DFT results

Ni3PdFeMn3 [P4mm] / MACE-MPA-0 (machine-learned potential) (remark: doubtful: it relaxed to a cell whose proportions differ from the given one's by over 8%) / bulk elastic modulus: 156 GPa
SnNiPd2 [P4/mmm] / r2SCAN meta-GGA / electronic density of states near the Fermi level (within about 0.2 eV): 0.435 states/eV per atom / mean Fermi speed: 1.851 10⁵ m/s
TiBa2O2S2 [P21/m] / GW (G₀W₀@r2SCAN) / calculated E_gap: 4.59 eV
RuMn3V4 [Pmmm] / MS-PBEl / heat of formation: -0.32 eV atom⁻¹
Ti3ScN4 [P63/mmc], on the lattice of YTi3N4 / MACE-MPA-0 (machine-learned potential) / C44: 111.8 GPa / Poisson's ratio (Hill): 0.210 / longitudinal sound speed in the polycrystalline material: 8.552 km s⁻¹ / shear sound speed (polycrystalline): 5.180 km s⁻¹ / θD from the mean sound velocity: 775.8 K
NiCoTa4 [Cccm] / DFT (PBEsol) / electronic density of states near the Fermi level (within about 0.4 eV): 0.900 states/eV per atom / energy relative to the Cmme ordering: -2.516 meV atom⁻¹
AlP [F-43m], on the lattice of AlAs / B3LYP / calculated smallest valence-to-conduction band gap at the same k-point: 3.739 eV; vs expt.: unstrained AlP (zincblende, F-43m): smallest direct gap = 3.62 eV (298 K)
LuGe3 [Cmcm] / PET-MAD-S 1.6 (machine-learned potential) / heat of formation: -0.40 eV atom⁻¹
Sn3CuAg8 [P3m1], at 2 GPa / optB86b-vdW (remark: doubtful) / electronic density of states near the Fermi level (within about 0.4 eV): 0.356 states/eV per atom
OsP4 [C2221] / WC (remark: doubtful: it includes the strain energy of another functional's geometry) / heat of formation: -0.43 eV atom⁻¹
rhombohedral Se [R-3], at 1.5 GPa / rSCAN / calculated smallest valence-to-conduction band gap at the same k-point: 1.667 eV; vs expt.: Se (P3221) at ambient pressure: smallest direct gap = 1.95 eV (at an unstated temperature)
MnZn7 [R-3m] / SevenNet-0 (machine-learned potential) / bulk elastic modulus: 62 GPa